First-principles data

TaSTe (No. 187)
functional: PBE
electronic DOS in a window of about ±0.2 eV centered on the Fermi energy: 1.112 states/eV per atom

Fe4N (tetrairon mononitride) (No. 221)
functional: PBE
electronic DOS in a window of about ±0.2 eV centered on the Fermi energy: 1.268 states/eV per atom
electron spin polarization in an energy window around E_F: -36.00 %
largest on-site spin moment: 2.918 μB
experiment: ordered moment = 2.98 μB (for Fe, at the cube corner, the larger of two, by neutron diffraction)

Ag3Ti3CrO8 (No. 166)
functional: PBE+U
unit-cell parameter a: 5.946 Å
unit-cell parameter c: 21.59 Å

In3GaP4 (P-43m)
functional: PBE
G_VRH: 34.89 GPa
Hill-averaged Young's modulus: 88.36 GPa
C11: 94.29 GPa
C12: 47.40 GPa
C44: 45.54 GPa

Nb3TiO8 (P-43m), on the lattice of Hf3TiO8
functional: rSCAN
electronic DOS in a window of about ±0.4 eV centered on the Fermi energy: 0.599 states/eV per atom

ordered Zn0.5Cd0.5Se0.25Te0.75 (No. 160), under biaxial strain of -3.6% in the (0001) plane
functional: PBE
strain component in the direction normal to (0001): 2.513 %

In6AlAs7 (No. 8), +1.6% [100] uniaxial strain, lateral dimensions fixed
functional: PBEsol
E(ε) − E(0): 1.849 meV/atom
uniaxial stress (+ tensile, − compressive): 1.344 GPa

MgLa4P4O (No. 215), in the unit cell of MgY4P4O
functional: HSE03
calculated smallest valence-to-conduction band gap at the same k-point: 0.176 eV

Pb2BiNbO6 (No. 25), at 4 GPa
functional: HSE06@PBE
calculated band-gap energy: 2.08 eV

DyRh3C (No. 221)
functional: PBEsol
mass density: 11.48 g/cm³
average nearest-neighbor distance: 2.230 Å
unit-cell parameter a: 4.120 Å
average nearest-neighbor distance at the 12-coordinate Dy site: 2.913 Å

Tl2Li2SnS4 (Ibam)
functional: PBE
ΔH_f: -0.72 eV per atom

ordered Cd0.4Zn0.6Se0.4Te0.6 (No. 160)
functional: PET-OMAD-S (machine-learned potential)
G_VRH: 18.95 GPa
Hill-averaged Young's modulus: 50.30 GPa
C11: 76.45 GPa
C12: 34.74 GPa
C13: 31.88 GPa
C33: 87.53 GPa